First-principles data

Bi2OSe2 in C2/m / HLE16 / electron effective mass 0.30 m_e
SnSiO4 in Pmmm / HISS / lowest optical phonon at the zone centre (negative if imaginary) -226.2 cm⁻¹
LiRhS2 in P-3m1, trigonal / r²SCAN / lattice constant a 3.561 Å / lattice constant c 5.696 Å / density 4.617 g/cm³ / mean distance to the nearest neighbour 2.450 Å
LaIrAs in I41md, tetragonal, (100) biaxial strain, ε = -2% / r²SCAN / lowest optical phonon at the zone centre (negative if imaginary) 52.79 cm⁻¹
BeZnS2 in P-4m2, tetragonal / LC-ωPBE / theoretical band gap 8.82 eV
MgAu2SnSSe3 in Cm / r2SCAN+SOC (remark: doubtful: the gap is so narrow that the bands may be inverted) / electron effective mass 0.12 m_e
BaLa2Pt3Sn3 in R32, rhombohedral / r²SCAN / formation energy -0.98 eV/atom
K2Mg3GeP4 in C222, orthorhombic / PET-OMat-S (machine-learned potential) / lowest optical phonon at the zone centre (negative if imaginary) 50.80 cm⁻¹ / mean lattice thermal conductivity at 300 K 1.284 W/(m K) / mean lattice thermal conductivity at 300 K with a single isotope of each element 1.308 W/(m K)
scheelite-type scandium vanadate in I41/a, tetragonal / OFR2 / volume 10.3 Å³/atom [measured: ScVO4 (I41/amd): volume = 11.79 Å³/atom (296 K, diffraction)]
Li4PbSb2 in R-3m, rhombohedral / r²SCAN / volume 22.7 Å³/atom
YTlTe2 in R-3m, rhombohedral / HSE06 / theoretical smallest direct gap 1.996 eV
gallium phosphide (GaP) in P42/mnm, tetragonal / r²SCAN (remark: without LO-TO splitting) / highest zone-center phonon 400 cm-1 [measured: GaP (F-43m): highest zone-centre phonon = 364.8 cm⁻¹ (far-infrared ellipsometry)]
HfPtSi in F-43m, cubic / PBE0 / theoretical smallest direct gap 3.527 eV
AlSn3Cu2 in Fmm2, orthorhombic, -1.2% axial strain in the [010] direction / MACE-MPA-0 (machine-learned potential) / volume 19.9 Å³/atom
Sc2InGaN4 in P2/m, monoclinic / HSE06 / theoretical smallest direct gap 3.050 eV
TiW2C2 in Immm, on the lattice of TiNb2C2 / r²SCAN / density of states within about 0.2 eV of the Fermi level 0.456 states/eV per atom
Sr2PdZnN in P4/mmm, tetragonal / PET-MAD-S 1.6 (machine-learned potential) / shear modulus (Hill average) 36.10 GPa / Young's modulus (Hill average) 90.74 GPa / elastic constant C11 114.0 GPa / elastic constant C12 26.99 GPa / elastic constant C13 34.91 GPa / elastic constant C33 142.2 GPa
SnGe5Si2 in Cmm2, orthorhombic / GGA-PBEsol (remark: without LO-TO splitting) / highest zone-center phonon 374 cm-1
Zr5TiN6 in P-3m1, trigonal / rMS-RPBEl / volume 11.7 Å³/atom
Co2Pt2IrAl in P4mm, tetragonal, in the Co2Pt2NiAl lattice / PBEsol+DMFT / largest lasting moment of a d shell in the paramagnet 1.305 μB / largest instantaneous moment of a d shell 1.811 μB / mass enhancement of the quasiparticles 2.272
PtNiCuAl3 in P4mm, tetragonal / PBEsol+DMFT / largest lasting moment of a d shell in the paramagnet 0.026 μB / largest instantaneous moment of a d shell 0.920 μB / mass enhancement of the quasiparticles 1.046
Sc3O4Br in P4/mmm, tetragonal / optB86b-vdW / electron effective mass 1.05 m_e
Sc2BiSe in R-3m, rhombohedral / PET-MAD-S 1.6 (machine-learned potential) / shear modulus (Hill average) 38.40 GPa / Young's modulus (Hill average) 95.76 GPa / elastic constant C11 108.3 GPa / elastic constant C12 29.86 GPa / elastic constant C13 47.50 GPa / elastic constant C33 102.2 GPa
Fe2CoGe in P4/mmm, tetragonal, (100) biaxial strain, ε = -1% / r²SCAN / lowest optical phonon at the zone centre (negative if imaginary) 166.5 cm⁻¹